[PBE+D3(BJ)] Ge3Si3N8 (space group Pm): computed largest gap near EF = 3.111 eV, computed energy of the lowest unoccupied state relative to the highest occupied state = 3.111 eV
[DFT (LDA)] InGa5N6 (space group P3m1), neutral gallium vacancy defect (VGa) (site 2 of 5), 36-atom cell: computed largest gap near EF = 1.197 eV, computed energy of the lowest unoccupied state relative to the highest occupied state = 0.000 eV
[DFT (PBEsol)] Ga2AlN3 (space group Imm2): computed largest gap near EF = 2.413 eV, computed energy of the lowest unoccupied state relative to the highest occupied state = 2.413 eV; vs observed: Ga2AlN3 (alloy, P63mc): band gap 4.09 eV (film, photoluminescence peak)
[rev-vdW-DF2] BeCl2 (space group C2/c), substitutional sulfur impurity at the chlorine site (SCl), 1 in 20 (remark: doubtful: it relaxed to a cell whose proportions differ from the given one's by over 8%): computed largest gap near EF = 4.763 eV, computed energy of the lowest unoccupied state relative to the highest occupied state = 1.105 eV
[DFT (PBE)] rock-salt LiF, neutral lithium vacancy defect (VLi), 32-atom cell: computed largest gap near EF = 9.238 eV, computed energy of the lowest unoccupied state relative to the highest occupied state = 0.000 eV; vs observed: undoped LiF (Fm-3m): band gap 13.7 eV (single crystal, direct)
[DFT (PBE)] ordered Hf0.25Ti0.75O2 (space group Cm), substitutional niobium impurity at the titanium site (NbTi) (site 1 of 3), 16.7% Nb: computed largest gap near EF = 2.476 eV, computed energy of the lowest unoccupied state relative to the highest occupied state = 0.000 eV
[PBE0@PBE] c-Si: computed largest gap near EF = 1.754 eV, computed energy of the lowest unoccupied state relative to the highest occupied state = 1.754 eV; vs observed: band gap 1.1 eV (diamond structure, 0 K)
[hybrid DFT (HSE06)] ScAlN2 (space group Cm), Ti substituting for Sc (site 3 of 3), 1 in 6: computed largest gap near EF = 2.668 eV, computed energy of the lowest unoccupied state relative to the highest occupied state = 1.518 eV, net μ_spin per cell = 1 μB, maximum site-projected spin moment = 0.708 μB